Simulation summary

Within DFT-PBEsol, tetragonal ScCo₂BSi (space group I4mm) is found to have a volume of 11.4 Å³ per atom.
Within TM, rhombohedral Zr-W-Cr compound Zr₂WCr₃ (space group R-3m) is found to have a volume of 15.7 Å³ per atom.
Measurements on CaH2 (Pnma) find a volume of 11.98 Å³/atom (diffraction). Within TM, CaH2 (space group Fm-3m) is found to have a volume of 13.0 Å³ per atom.
Within PET-OMat-S (machine-learned potential), trigonal Pt-Ag-Bi compound PtAgBi₂ (space group P-3m1) is found to have a volume of 25.3 Å³ per atom.
When MnO2 (P42/mnm) is measured, the volume is 9.25 Å³/atom (diffraction). MnO2 (space group Fd-3m) was studied in r2SCAN+rVV10 (remark: not the ground state), where its volume equals 10.7 Å³ per atom.
tetragonal Ca-Au-Bi compound CaAuBi₂ (space group I4/mmm) was studied in DFT-PBEsol, where its volume equals 25.8 Å³ per atom.
Mg2Cd4Se3S2Te (space group Cm) was studied in DFT-PBEsol, where its volume equals 27.3 Å³ per atom.
Within DFT-r2SCAN, cubic Sc-Hf-Ir-Cu compound ScHfIrCu (space group F-43m) is found to have a volume of 16.9 Å³ per atom.
Ni3Cu2Al (space group P-3m1) was studied in r2SCAN+rVV10, where its volume equals 11.0 Å³ per atom.
Within DFT-HSE06, rhombohedral Zr-V-Cu compound Zr₂VCu₃ (space group R-3m) is found to have a volume of 16.2 Å³ per atom.
Within DFT-r2SCAN, Ba3In2AsP3 (space group Cm) is found to have a volume of 30.5 Å³ per atom.
Ti2PtAl3 (space group P63/mmc) was studied in PET-OMat-S (machine-learned potential), where its volume equals 15.8 Å³ per atom.